{"compound": "MgZnS₂", "space_group": "Cm", "system": "biaxial ε∥ = +1.2%, (001) plane", "method": "PBEsol", "volume [Å³ per atom]": 21.1}
{"compound": "CoNiSi₄", "space_group": "R3̄m", "method": "PBEsol", "formation energy [eV per atom]": -0.53}
{"compound": "HfMo₃N₄", "space_group": "C2/m", "system": "under uniaxial strain of +3.6% in the [100] direction, other dimensions fixed", "method": "MACE-MPA-0 (machine-learned potential)", "energy relative to the unstrained cell [meV/atom]": 23.98, "uniaxial stress, positive in tension [GPa]": 18.90}
{"compound": "Zn₂SSe", "space_group": "P4̄m2", "method": "LDA (VWN)", "remark": "doubtful: it includes the strain energy of another functional's geometry", "energy relative to the Cm structure [meV/atom]": 3.02}
{"compound": "AgInOTe", "space_group": "P3m1", "system": "at the lattice parameters of AgInOSe", "method": "LDA", "density of states within about 0.2 eV of the Fermi level [states/eV per atom]": 0.449}
{"compound": "Mg₃PbO₄", "space_group": "I4mm", "method": "rev-vdW-DF2", "density [g/cm³]": 5.916, "mean distance to the nearest neighbour [Å]": 2.091, "lattice constant a [Å]": 3.057, "lattice constant c [Å]": 20.68, "mean distance from the Mg site to its first shell of neighbours [Å]": 2.122}
{"compound": "Ti₃WAl₈", "space_group": "Amm2", "method": "SevenNet-0 (machine-learned potential)", "formation energy [eV per atom]": -0.41}
{"compound": "AgInI₂", "system": "2D slab, uniaxial Δa/a0 = +1.6% at fixed transverse dimensions, with a the shortest lattice vector", "method": "PBE", "electron affinity [eV]": 3.45}
{"compound": "BaHfO₂F₂", "space_group": "R3m", "method": "HSE06@PBE", "calculated smallest direct gap [eV]": 6.393}
{"compound": "β-Si3N4", "space_group": "P63/m", "system": "+3% uniaxial strain along [11-20]", "method": "PBE", "uniaxial stress, positive in tension [GPa]": 9.518}
{"compound": "YCuS₂O₈", "space_group": "Amm2", "method": "LDA", "formation energy [eV per atom]": -2.07}
{"compound": "YIn₂Al₂N₅", "space_group": "Cm", "method": "PET-OMAD-S+D3(BJ) (machine-learned potential)", "remark": "without LO-TO splitting", "highest zone-center phonon [cm⁻¹]": 705}
{"compound": "AlGa₃O₆", "space_group": "R3", "system": "biaxial ε∥ = +2%, (0001) plane", "method": "PBE+D3", "calculated smallest direct gap [eV]": 2.908, "expt.": "Al0.5Ga1.5O3 (alloy, monoclinic beta, C2/m): band gap 5.15 eV (film, XPS energy loss onset)"}
{"compound": "Ni₈SiGe₃", "space_group": "P6̄m2", "method": "r2SCAN", "density of states within about 0.4 eV of the Fermi level [states/eV per atom]": 0.513}
{"compound": "ZrSnTe₄", "space_group": "P3̄m1", "system": "biaxial ε∥ = -0.5%, (0001) plane", "method": "vdW-DF-cx", "density of states within about 0.2 eV of the Fermi level [states/eV per atom]": 0.333}
{"compound": "ZnFeSe₂", "space_group": "P4̄m2", "system": "uniaxial strain ε = +1% along [001]", "method": "rev-vdW-DF2", "lattice constant a [Å]": 3.959, "lattice constant c [Å]": 5.429, "density [g/cm³]": 5.447, "mean distance to the nearest neighbour [Å]": 2.482, "shortest distance from Se to its first shell of neighbours [Å]": 2.482, "longest distance from Se to its first shell of neighbours [Å]": 2.482}